Calculations on uzonite (tetraarsenic pentasulfide) with DD-r2SCANH with spin-orbit coupling yield a DD-r2SCANH minimum direct gap minus fundamental gap of 0.28 eV.
Calculations on a (11-1) slab of In31IrTe16Se32 (Cm, #8) with r2SCAN+rVV10 yield a surface formation energy of 0.4 J m⁻².
With r²SCAN, we obtain for a (110) slab of lead zirconate (PbZrO3) (I4/m, #87) a valence band maximum below the vacuum level of 5.3 eV.
Calculations on a neutral missing Cd atom in spinel Lu2CdS4 with r²SCAN yield a change in total cell magnetization due to one vacancy of 0.00 μB.
With r²SCAN, we obtain for Mn6Co6Ga3Ge (R-3m) a V/N of 12 A^3/atom.
Calculations on a (103) slab of SrPd2As2 (I4/mmm, #139) with r2SCAN+rVV10 yield a surface formation energy of 0.8 J m⁻².
Calculations on La2NiGaSi2 (Imm2, #44) with r²SCAN yield a V/N of 22 A^3/atom.
With r²SCAN, we obtain for a (110) slab of Hg4CdSe4S (Imm2, #44) a surface formation energy of 0.3 J m⁻².
With r²SCAN, we obtain for BaAl2Si2O8 (P-3) a total magnetic moment per atom of 0.0 Bohr magnetons per atom.
Calculations on a Ga-for-Ge substitution in Ba5Ge2N6 (C2/c, #15) with r2SCAN, against HSE06's band edges yield a donor transition level below the conduction band minimum of 1.42 eV, an acceptor CTL w.r.t. VBM of 0.84 eV and a deepest defect transition level, from the nearer of the VBM and CBM of 0.84 eV.
With r2SCAN+rVV10, we obtain for K4ZnAs2 (R-3m, #166) a ρ of 2.47 g/cm³, an energy relative to the most stable decomposition products of -50 meV atom⁻¹ and a cohesive energy per atom of 2.21 eV per atom.
With r²SCAN, we obtain for a (0001) slab of chromium aluminum carbide MAX phase a surface formation energy of 2.4 J m⁻².
Calculations on Y2Ag2Zn (Immm, #71) with r2SCAN+rVV10 yield a formation energy per atom of -0.3 eV per atom.
Calculations on SrHgSiSe4 (Ama2) with r²SCAN yield a hydrogenic donor binding energy of 126.3 meV, a donor Bohr radius of 4.4 Å and a static permittivity εs in the screened Coulomb potential of a point charge of 13.7.
With HSE, we obtain for CaTiTeO6 (P312, #149) a V/N of 13 A^3/atom.
With r²SCAN, we obtain for Na2LiRhH4 (I4/mmm, #139) a V/N of 11 A^3/atom.
Calculations on a (010) slab of SrAg2GeSe4 (I222, #23) with r²SCAN yield a surface formation energy of 0.2 J m⁻².
Calculations on Heusler LiAg2In (Fm-3m) with r²SCAN yield a ρ of 7.90 g/cm³, an energy relative to the most stable decomposition products of -16 meV atom⁻¹, a cohesive energy per atom of 2.64 eV per atom and a N(EF) of 0.27 per eV per atom.
Calculations on InAsSe (Pnma) with an optimally tuned hybrid (PBE-based, with a spin-orbit correction) yield a calculated energy difference ΔEg between the smallest direct and fundamental band gaps using the optimally tuned (OT) hybrid of 0.02 eV.
Calculations on SnSeS2 (P21/m, #11) with r2SCAN+rVV10 yield a V/N of 26 A^3/atom.
Calculations on PrPdCd (P-62m, #189) with r²SCAN yield a V/N of 23 A^3/atom. As measured, it has a volume of 22.76 Å³/atom (diffraction).
Calculations on GdPaAs2 (P4/mmm, #123) with r²SCAN yield a formation energy per atom of -1.5 eV per atom.
Calculations on YCuTeSe (P21/c, #14) with r2SCAN+rVV10 yield a total magnetic moment per atom of 0.0 Bohr magnetons per atom.
With G0W0 with spin-orbit coupling, we obtain for CsZnP (P63/mmc, #194) a calculated E_gap of 1.3 eV.